{"compound": "Pb2SSe", "space_group": "P4/nmm", "method": "optB86b-vdW", "theoretical minimum direct band gap [eV]": 0.368, "lab value": "PbS0.5Se0.5 (alloy, Fm-3m): band gap 0.33 eV (300 K)"}
{"compound": "ordered InP₀.₅As₀.₅", "space_group": "No. 160", "method": "DFT-PBE", "lowest optical-branch frequency at the BZ center (negative for an imaginary mode) [cm-1]": 48.12}
{"compound": "KMgScN₂", "space_group": "No. 115", "method": "PBE+rVV10L", "mh* (harmonic average over directions) [m_0]": 1.632, "G_VRH [GPa]": 21.97, "isotropic Young's modulus in the Voigt–Reuss–Hill (VRH) scheme [GPa]": 57.19, "elastic stiffness constant C11 [GPa]": 124.6, "elastic stiffness constant C12 [GPa]": 57.11}
{"compound": "WVSe₂Te₂", "space_group": "No. 156", "method": "rev-vdW-DF2", "net magnetic moment μ [μ_B/atom]": 0.14}